Calculated properties

Q: What does PBE+U give for Cr3BaO6 (C2/m)?
A: The lattice parameter along the a axis is 20.91 angstrom, the b is 3.936 angstrom, the unit-cell parameter c is 5.810 angstrom and the β (conventional cell) is 97.80 degrees.

Q: What does PET-OMat-S (machine-learned potential) give for TaNb2TiC4 (P2/m)?
A: The volume is 11.1 Å³/atom.

Task: estimate the PBEsol result for InSnBr3 (Pnma).
Answer: formation enthalpy -0.82 eV per atom

Q: What does PBEsol give for GaInZn2O5 (P63/mmc)?
A: The formation enthalpy is -1.68 eV per atom.

Task: estimate the PBEsol result for Co7PtGe7Si (Cm) (-1% biaxial strain in the (010) plane).
Answer: largest Co–ligand distance in the first coordination shell 2.960 angstrom and strain along the (010) plane normal 1.612 %

Q: What does PBEsol give for In5P3As2 (R3m) (at 6 GPa)?
A: The volume is 24.4 Å³/atom.

Q: What does SevenNet-0+D3(BJ) (machine-learned potential) give for WS2 (P63/mmc) (+4.5% biaxial strain in the (0001) plane)?
A: The volume is 18.8 Å³/atom.
Experiment gives unstrained WS2 (P63/mmc) a volume of 17.68 Å³/atom (diffraction).

Task: estimate the vdW-DF-C09 result for trigonal NbLiO3.
Answer: volume 10.6 Å³/atom
Experimentally, it has a volume of 10.62 Å³/atom (300 K, diffraction).